With r2SCAN, we obtain for Ba5Bi2O10 (Cc) a computed lowest direct bandgap of 1.92 eV and a computed SOC-corrected band gap of 1.89 eV.
Calculations on anti-Ruddlesden-Popper Sr4P2O (I4/mmm) with r²SCAN+rVV10 yield a computed lowest direct bandgap of 1.59 eV.
Calculations on Sr2CaO3 (P-3m1) with r2SCAN yield a computed lowest direct bandgap of 4.02 eV.
Calculations on Bi2WO6 (Aea2) with r2SCAN yield a computed lowest direct bandgap of 2.52 eV and a computed SOC-corrected band gap of 2.51 eV.
With r²SCAN+rVV10, we obtain for SrTcBr6 (C2/m) a computed lowest direct bandgap of 1.68 eV.
Calculations on SnV3O9 (Cc) with r²SCAN+U yield a computed lowest direct bandgap of 0.83 eV and a computed SOC-corrected band gap of 0.74 eV.
With r2SCAN, we obtain for calcite-type scandium borate a computed lowest direct bandgap of 4.81 eV.
Calculations on diselenium pentoxide (P21/c) with r²SCAN+rVV10 yield a computed lowest direct bandgap of 3.65 eV.
Calculations on silver(III) oxide (Fdd2) with r2SCAN yield a computed lowest direct bandgap of 0.88 eV.
Calculations on bismuth ferrite (R3m) with r²SCAN+U yield a computed lowest direct bandgap of 2.69 eV and a computed SOC-corrected band gap of 2.60 eV.
With HSE06, we obtain for a random substitutional alloy of Tb0.5Bi1.5S3 (Pnma) (remark: 4f levels left out) a computed lowest direct bandgap of 2.25 eV.
With r²SCAN+rVV10, we obtain for ordered SiSe0.5S1.5 (Cm) a computed lowest direct bandgap of 3.08 eV.
In the lab, SrAl4O7 (C2/c) shows an optical gap of 5.11 eV (powder, doped with 15% Dy3+, combustion synthesis, UV absorption). With r2SCAN, we obtain for strontium dialuminate (C2/c) a computed lowest direct bandgap of 4.47 eV.
Calculations on FrPb2F5 (I4/mmm) with r²SCAN+rVV10 yield a computed lowest direct bandgap of 4.03 eV, a computed SOC-corrected band gap of 3.48 eV and a computed E_g^dir (with SOC) of 3.48 eV.
Calculations on CaBiO3 (P21/c) with r2SCAN yield a computed lowest direct bandgap of 1.62 eV and a computed SOC-corrected band gap of 0.93 eV.
Experiment gives SiO2 (P42/mnm) an optical gap of 8.75 eV (single crystal, 290 K, optical absorption threshold). With r2SCAN, we obtain for silica (P6222) a computed lowest direct bandgap of 6.49 eV.
Calculations on AsS2 (P21) with r²SCAN+rVV10 yield a computed lowest direct bandgap of 1.43 eV.
With r2SCAN, we obtain for IrTaO4 (I41md) a computed lowest direct bandgap of 1.40 eV and a computed SOC-corrected band gap of 1.25 eV.
Calculations on alpha-VO(TeO3) (P21/c) with r²SCAN+U yield a computed lowest direct bandgap of 1.38 eV and a computed SOC-corrected band gap of 1.32 eV.
With HSE06, we obtain for a random substitutional alloy of Pd0.25Pt0.75S (P42/m) a computed lowest direct bandgap of 1.23 eV and a computed bowing constant of the band gap of 0.62 eV.
With r²SCAN+rVV10, we obtain for ordered Cd0.75Zn0.25Te (P-43m) a computed lowest direct bandgap of 1.29 eV and a computed SOC-corrected band gap of 1.03 eV.
With r²SCAN+U, we obtain for Ni(VO)2(PO4)2 (P21/c) a computed lowest direct bandgap of 1.72 eV.
With r2SCAN, we obtain for aluminum arsenate (P3121) a computed lowest direct bandgap of 5.08 eV.
Calculations on HgCdTe2 (Pbcn) with r²SCAN+rVV10 yield a computed lowest direct bandgap of 1.05 eV and a computed SOC-corrected band gap of 0.82 eV.
Calculations on Ba3TiS5 (I4/mcm) with r²SCAN+rVV10 yield a computed lowest direct bandgap of 1.65 eV.
With HSE06, we obtain for a random substitutional alloy of Dy0.042Ga1.958O3 (C2/m) (remark: 4f levels left out) a computed lowest direct bandgap of 4.19 eV.
Calculations on PtSi3P2 (P1) with r2SCAN yield a computed lowest direct bandgap of 1.35 eV and a computed SOC-corrected band gap of 0.69 eV.
With r²SCAN+U, we obtain for MgVO3 (Cmcm) a computed lowest direct bandgap of 2.53 eV.
Measurements on SnI2O6F2 (P21) find a band gap of 4.08 eV. Calculations on SnI2O6F2 (P21) with r²SCAN+rVV10 yield a computed lowest direct bandgap of 4.06 eV and a computed SOC-corrected band gap of 3.97 eV.
With r2SCAN, we obtain for Be2GeSiP4 (I-4) a computed lowest direct bandgap of 1.54 eV.
With r2SCAN, we obtain for MgCuP (Pnma) a computed lowest direct bandgap of 1.09 eV.
Calculations on In2UI4Cl2 (C2/m) with r²SCAN+rVV10 yield a computed lowest direct bandgap of 1.04 eV and a computed SOC-corrected band gap of 0.80 eV.